compound & space group & case & experiment & theory & remark & result \\
\hline
Ge$_4$Si & C2/m & (100)-plane biaxial strain: -0.8% & - & PET-OMat-S (machine-learned potential) & - & E$_{strain}$ 1.376 meV atom⁻¹; mean biaxial stress (tension positive) -1.190 GPa \\
ZrTi$_3$Si$_4$ & Cmc2$_1$ & (100)-plane biaxial strain: +1.5% & - & PBE & - & near-Fermi-level density of states (DOS, window half-width ≈ 0.4 eV) 0.425 states/eV per atom; E$_{strain}$ 5.592 meV atom⁻¹; mean biaxial stress (tension positive) 3.699 GPa \\
CaMn$_2$Pb$_2$ & I4/mmm & - & - & vdW-DF2 & not the ground state & net magnetization 1.46 μB/atom \\
In4GaN2As3 & R3m & - & - & vdW-DF-C09 & - & near-Fermi-level density of states (DOS, window half-width ≈ 0.2 eV) 0.143 states/eV per atom \\
Co6PdNi & Pm & -4.5% biaxial strain in the (001) plane & - & PBEsol & - & lattice parameter along the a axis 4.138 Å; b 2.388 Å; unit-cell parameter c 8.447 Å; ρ$_{calc}$ 10.46 g/cm³; mean nearest-neighbour distance 2.378 Å; shortest Co–neighbor distance in the first coordination shell 2.367 Å \\
Co$_4$SiGe$_3$ & Cm & - & - & PBE & - & formation enthalpy -0.20 eV atom⁻¹ \\
InGaS2 & Pmn21 & - & - & PBEsol & without LO-TO splitting & highest phonon wavenumber at q = 0 (without LO–TO splitting) 357 cm-1 \\
Ni3NF12 & Im-3m & - & - & r2SCAN & - & net magnetization 0.29 μB/atom \\
NaLiTa$_2$O$_6$ & Fm$\bar{3}$m & - & - & PBEsol & - & ρ$_{calc}$ 6.618 g/cm³; mean nearest-neighbour distance 2.134 Å; lattice parameter along the a axis 7.881 Å; average distance from the Na site to its 12 nearest neighbors 2.787 Å \\
LiBiWO$_6$ & Imma & - & - & PET-MAD-S 1.6+D3(BJ) (machine-learned potential) & - & lowest zone-centre optic mode frequency (negative when imaginary) -248.4 cm-1 \\
Ga3PAs2 & P3m1 & -3% uniaxial strain along [1-100] & - & HSE06@PBE & - & calculated lowest direct bandgap 1.425 eV \\
TaMoSe$_4$ & - & two-dimensional (2D) nanosheet, uniaxially strained in-plane by +3%, normal to a shortest lattice vector, remaining dimensions unchanged & - & rev-vdW-DF2 & - & near-Fermi-level density of states (DOS, window half-width ≈ 0.2 eV) 0.550 states/eV per atom \\
hafnium disulphide & P4$_2$/nmc & - & - & PW91 & - & V/N 20.5 A^3/atom \\
GeSiC$_2$ & P3m1 & - & - & MACE-MPA-0 (machine-learned potential) & - & V/N 11.5 A^3/atom \\
MgNiO$_2$ & C2/m & - & - & r2SCAN+rVV10 & - & net magnetization 0.50 μB/atom \\
InVP2Cl2 & Pm & - & - & PBE+D3(BJ) & doubtful: the gap is so narrow that the bands may be inverted & average electron effective mass 0.64 m₀ \\
Li$_2$GaAlGe$_2$ & R3m & - & - & mBJ & doubtful & average electron effective mass 0.06 m₀ \\
BaSrZr$_2$O$_6$ & Amm2 & +0.5% uniaxial deformation along [001] & - & HSE06@PBE & - & calculated lowest direct bandgap 5.450 eV \\
rock-salt cesium iodide & - & (111)-plane biaxial strain: +2% & unstrained CsI (B2 (CsCl-type), Pm-3m): band gap = 6.3 eV & GW (G0W0@PBE) & - & calculated lowest direct bandgap 5.923 eV \\
monoclinic potassium hexachlorostannate(IV) & - & - & K2SnCl6 (P4/mnc): volume = 27.61 Å³/atom (diffraction) & MACE-MPA-0 (machine-learned potential) & - & V/N 31.0 A^3/atom \\
CsRbSiBrI5 & Imm2 & +2.4% biaxial strain in the (001) plane & - & PBEsol & - & V/N 39.4 A^3/atom \\
TlInBi$_2$ & P4/mmm & - & - & LDA & - & near-Fermi-level density of states (DOS, window half-width ≈ 0.2 eV) 0.488 states/eV per atom \\
VSeTe & - & two-dimensional (2D) nanosheet, uniaxially strained in-plane by +3%, normal to a shortest lattice vector, remaining dimensions unchanged & - & PBEsol & - & near-Fermi-level density of states (DOS, window half-width ≈ 0.2 eV) 0.380 states/eV per atom; spin polarization near E$_F$ -20.11 %; maximum spin magnetic moment on a single atom 0.802 Bohr magnetons; E$_{strain}$ 6.918 meV atom⁻¹; uniaxial membrane stress (negative in compression) 2.213 N/m \\
K2AuGaI6 & P4/mmm & on the lattice of K2AuInI6 & - & PBE & doubtful & near-Fermi-level density of states (DOS, window half-width ≈ 0.2 eV) 0.135 states/eV per atom \\